With r²SCAN, we obtain for trigonal BaPtRuO$_6$ (space group P312) (remark: without LO-TO splitting) a top optical phonon of 666 cm⁻¹.
Calculations on Mg5Al7O16 (space group P2/m) with r²SCAN (remark: without LO-TO splitting) yield a top optical phonon of 753 cm⁻¹.
With r²SCAN, we obtain for SrYAgSe2S (space group Cmcm) (remark: without LO-TO splitting) a top optical phonon of 252 cm⁻¹.
Calculations on CaY2Te2Se2 (space group P2/m) with r²SCAN+rVV10 (remark: without LO-TO splitting) yield a top optical phonon of 223 cm⁻¹.
With r²SCAN+rVV10, we obtain for tetragonal Tl$_2$CdGeTe$_4$ (space group I$\bar{4}$2m) (remark: without LO-TO splitting) a top optical phonon of 220 cm⁻¹.
Calculations on rhombohedral Zn$_3$FeCr$_8$S$_{16}$ (space group R3m) with r²SCAN (remark: without LO-TO splitting) yield a top optical phonon of 399 cm⁻¹.
With r²SCAN, we obtain for melilite-type Pr$_2$Be$_2$GeO$_7$ (remark: without LO-TO splitting) a top optical phonon of 949 cm⁻¹.
Calculations on K2TiF6 (space group P-3m1) with r²SCAN (remark: without LO-TO splitting) yield a top optical phonon of 605 cm⁻¹. When K2TiF6 (P-3m1) is measured, the highest zone-centre phonon is 614 cm⁻¹ (trigonal, powder, Raman and INS).
With r²SCAN+rVV10, we obtain for monoclinic LaAs$_2$ (space group P2$_1$/c) (remark: without LO-TO splitting) a top optical phonon of 231 cm⁻¹.
Calculations on monoclinic LiSm$_2$OsO$_6$ (space group P2$_1$/c) with r²SCAN (remark: without LO-TO splitting) yield a top optical phonon of 709 cm⁻¹.
Calculations on hexagonal Ba$_5$As$_3$ (space group P6$_3$/mcm) with r²SCAN+rVV10 (remark: has imaginary modes; without LO-TO splitting) yield a top optical phonon of 145 cm⁻¹.
With r²SCAN+rVV10, we obtain for WMo2S6 (space group P3m1) (remark: without LO-TO splitting) a top optical phonon of 473 cm⁻¹.
With r²SCAN, we obtain for beta2-ThNa2F6 (remark: without LO-TO splitting) a top optical phonon of 459 cm⁻¹.
Calculations on orthorhombic SiTe (space group Cmc2$_1$) with r²SCAN+rVV10 (remark: without LO-TO splitting) yield a top optical phonon of 508 cm⁻¹.
Calculations on Mn3Fe(PO4)4 (space group Pm) with r²SCAN+U (remark: without LO-TO splitting) yield a top optical phonon of 1195 cm⁻¹.
Calculations on hexagonal CrB$_2$ (space group P6$_3$/mmc) with r²SCAN (remark: without LO-TO splitting) yield a top optical phonon of 1050 cm⁻¹.
With r²SCAN, we obtain for rhombohedral Ba$_3$Rh$_2$O$_9$ (space group R$\bar{3}$c) (remark: without LO-TO splitting) a top optical phonon of 714 cm⁻¹.
With r²SCAN, we obtain for orthorhombic Zn$_2$InPN$_4$ (space group Pmn2$_1$) (remark: without LO-TO splitting) a top optical phonon of 897 cm⁻¹.
Calculations on L12 Fe$_3$Ge with r²SCAN (remark: without LO-TO splitting) yield a top optical phonon of 300 cm⁻¹.
Calculations on trigonal CsK$_2$Sc(PO$_4$)$_2$ (space group P$\bar{3}$m1) with r²SCAN (remark: without LO-TO splitting) yield a top optical phonon of 1160 cm⁻¹.
With r²SCAN, we obtain for orthorhombic TbPS (space group Pnma) (remark: without LO-TO splitting) a top optical phonon of 422 cm⁻¹.
With r²SCAN+rVV10, we obtain for trigonal WSeS (space group P$\bar{3}$m1) (remark: without LO-TO splitting) a top optical phonon of 425 cm⁻¹. In experiments on WSeS (Janus 2H-type monolayer, P3m1), the highest zone-centre phonon is 420 cm⁻¹ (monolayer, 298 K, Raman).
With r²SCAN, we obtain for cubic ZnNiCr$_4$Se$_8$ (space group F$\bar{4}$3m) (remark: has imaginary modes; without LO-TO splitting) a top optical phonon of 295 cm⁻¹.
Calculations on KScMo2O8 (space group P-3m1) with r²SCAN (remark: without LO-TO splitting) yield a top optical phonon of 986 cm⁻¹.
Calculations on trigonal Pb$_2$CdI$_6$ (space group P$\bar{3}$1m) with r²SCAN+rVV10 (remark: without LO-TO splitting) yield a top optical phonon of 121 cm⁻¹.
With r²SCAN, we obtain for orthorhombic CaRu$_2$O$_6$ (space group Pnma) (remark: without LO-TO splitting) a top optical phonon of 759 cm⁻¹.
Calculations on BiNiO(AsO4) (space group P-1) with r²SCAN+U (remark: without LO-TO splitting) yield a top optical phonon of 841 cm⁻¹.
Calculations on trigonal AgNbWO$_6$ (space group P$\bar{3}$1c) with r²SCAN (remark: has imaginary modes; without LO-TO splitting) yield a top optical phonon of 787 cm⁻¹.
Calculations on orthorhombic SrNbO$_2$N (space group Ima2) with r²SCAN (remark: has imaginary modes; without LO-TO splitting) yield a top optical phonon of 960 cm⁻¹.
With r²SCAN, we obtain for trigonal SrInAlF$_6$ (space group P312) (remark: has imaginary modes; without LO-TO splitting) a top optical phonon of 555 cm⁻¹.
With r²SCAN+U, we obtain for Cs3Mo4O4(PO4)3 (space group P1) (remark: without LO-TO splitting) a top optical phonon of 1064 cm⁻¹.
With r²SCAN+U, we obtain for rhombohedral GaVF$_6$ (space group R$\bar{3}$) (remark: without LO-TO splitting) a top optical phonon of 651 cm⁻¹.